Within GAM, In<sub>5</sub>Sn<sub>3</sub> (P4/mmm, #123) is found to have a density of states N(E) averaged over approximately E<sub>F</sub> ± 0.4 eV of 0.481 states/eV per atom.
Within DFT (r2SCAN), a substitutional Na impurity at the In site (site 2 of 3) in Pt<sub>3</sub>In<sub>2</sub> (P6<sub>3</sub>/mmc, #194) (1 in 16) is found to have a unit-cell parameter a of 5.602 angstrom, a lattice parameter c of 13.90 angstrom, an average distance from the impurity site to the 6 nearest atoms of 2.816 angstrom and a volume change per atom of 0.151 %.
Within hybrid DFT (HSE06), BaTiF<sub>6</sub> (Fm-3m, #225) is found to have a calculated band gap of 7.13 eV.
ordered Mg<sub>0.4</sub>Cd<sub>0.6</sub>Te (Imm2, #44) was studied in DFT-PBEsol, where its calculated band gap equals 1.28 eV. When Mg0.4Cd0.6Te (alloy, F-43m) is measured, the band gap is 2.35 eV (film, 5 K).
AlB2-type MoB<sub>2</sub> was studied in DFT-PBEsol, where its density of states N(E) averaged over approximately E<sub>F</sub> ± 0.4 eV equals 0.493 states/eV per atom.
The (11-20) surface of InSbTe2 (R3m) (6.4 Å film) was studied in DFT (r2SCAN), where its ionization potential equals 4.62 eV.
Within DFT-PBEsol, a substitutional Sc impurity at the Ti site in TiWCo<sub>4</sub> (P-6m2, #187) (1 in 6) is found to have a density of states N(E) averaged over approximately E<sub>F</sub> ± 0.4 eV of 1.425 states/eV per atom, a spin polarisation in the vicinity of the Fermi level of -4.42 %, a total spin moment m<sub>s</sub> of the cell of 9.642 Bohr magnetons and a highest spin moment of any atom of 0.654 Bohr magnetons.
Within DFT (r2SCAN), the (001) surface of FeAl (Imma) (4.1 Å film) (remark: doubtful) is found to have an electron work function of 4.35 eV.
Within MACE-MPA-0 (machine-learned potential), the TiVGe(1 0 0) surface (Pnma, #62) (9.9 Å film) is found to have a surface energy of 2.32 J m⁻².
chalcopyrite AgGaSe<sub>2</sub> (I-42d, #122) was studied in DFT (LDA), where its volume equals 23.9 Å³ per atom. Experiment gives it a volume of 24.26 Å³/atom (diffraction).
Zr3SiO (Cmcm) was studied in DFT-PBEsol, where its heat of formation equals -1.62 eV per atom.
Within OFR2, Au substituting for Ir in TiIrSi (Pnma) (1 in 8) is found to have a density of states N(E) averaged over approximately E<sub>F</sub> ± 0.4 eV of 0.630 states/eV per atom.
P substituting for Te (next to 2 Ac, 3 Na and 1 Sb) in Na2AcSbTe4 (P2/m) (1 in 16) was studied in DFT (r2SCAN) (remark: doubtful: the cells may differ in a second way, such as a distortion that only some of them made, so their differences needn't come from the stated change), where its lattice parameter b equals 4.587 angstrom and its volume change per atom equals -0.689 %.
Within DFT (LDA), an atomically thin sheet of HfS<sub>2</sub>Br<sub>2</sub> is found to have an ionization potential of 6.26 eV.
Within DFT-PBEsol, the K<sub>6</sub>AsBi(11-20) surface (P-6m2, #187) (5.9 Å film) is found to have a surface energy of 0.17 J m⁻².
Within BEEF-vdW, a substitutional C impurity at the N site in HfMoN (P4/nmm, #129) (1 in 8) (remark: doubtful: it includes the strain energy of another functional's geometry) is found to have an energy of substitution of 1.56 eV.
KH4MnO2Cl3 (P-1) was studied in hybrid DFT (HSE06), where its calculated largest E<sub>g</sub> near the Fermi energy equals 5.078 eV, its calculated HOMO-LUMO gap equals 5.078 eV and its highest spin moment of any atom equals 4.589 Bohr magnetons.
TaCl<sub>3</sub>Br (C2/m, #12) was studied in DFT (LDA) (remark: doubtful: it relaxed to a cell whose proportions differ from the given one's by over 8%), where its volume equals 22.3 Å³ per atom.
the ordered PbS<sub>0.2</sub>Se<sub>0.8</sub>(1 1 0) surface (I4/m, #87) (13.6 Å film) was studied in LDA (VWN), where its calculated band gap equals 0.94 eV.
Within r2SCAN+D3(BJ)-ATM, the Ba<sub>3</sub>Se<sub>2</sub>Po(10-10) surface (P-3m1, #164) (4.1 Å film) is found to have an ionization potential of 3.60 eV.
Within rev-vdW-DF2, the WRu<sub>3</sub>Si<sub>2</sub>(1 1 0) surface (P4/mmm, #123) (8.1 Å film) is found to have an electron work function of 5.08 eV.
Within PBEsol+SOC, TiVO<sub>4</sub> (P2<sub>1</sub>/m, #11) is found to have a net magnetic moment μ of 0.17 μ_B/atom.
Within hybrid DFT (HSE06), Sc<sub>5</sub>As<sub>4</sub>Se (I4/m, #87) (remark: doubtful: it includes the strain energy of another functional's geometry) is found to have a heat of formation of -1.69 eV per atom.
Pd<sub>5</sub>Zn<sub>2</sub>Al (I4/mmm, #139) was studied in PET-OMat-S (machine-learned potential) (remark: without LO-TO splitting), where its highest optical phonon frequency at Γ equals 226 1/cm.
Within PET-MAD-S 1.6 (machine-learned potential), TaSn2 (Fddd) is found to have a heat of formation of 0.00 eV per atom.
Hg4ZnSe2Te3 (R3m) was studied in PET-MAD-S 1.6 (machine-learned potential), where its C44 equals 13.08 GPa, its Voigt-Reuss-Hill Poisson ratio ν<sub>VRH</sub> equals 0.354, its longitudinal wave velocity of the polycrystalline aggregate equals 2.880 km/s, its v<sub>t</sub> (polycrystal) equals 1.370 km/s and its Debye temperature derived from elastic moduli equals 144.9 K.
The (100) surface of Ba3Au4 (Immm) (10.9 Å film) was studied in DFT (r2SCAN), where its surface energy equals 0.69 J m⁻².
Within HSE06+D3(BJ), an atomically thin sheet of GeP (R3m, #160) (4 layers) is found to have a calculated smallest direct gap of 2.033 eV. Experimentally, bulk GeP (C2/m) has a band gap of 0.9 eV.
the BiAsSe(1 1 0) surface (Pnma, #62) (8.7 Å film) was studied in mBEEF, where its ionization potential equals 5.04 eV.
A film, in (100) orientation, of Ru<sub>3</sub>CoAl<sub>4</sub> (about 8 Å thick ({110} on the underlying cubic axes)) was studied in hybrid DFT (HSE06), where its calculated band gap equals 0.00 eV.
Y<sub>2</sub>AgSe (Cmcm, #63) was studied in r2SCAN+SOC, where its density of states N(E) averaged over approximately E<sub>F</sub> ± 0.2 eV equals 0.504 states/eV per atom.
A substitutional H impurity at the Li site in ferroelectric LiNbO<sub>3</sub> (R3c, #161) (1 in 14) was studied in WC, where its calculated largest E<sub>g</sub> near the Fermi energy equals 3.310 eV and its calculated HOMO-LUMO gap equals 3.310 eV. Measurements on undoped LiNbO3 (R3c) find an optical gap of 3.8 eV (single crystal, approximate, absorption edge at 330 nm).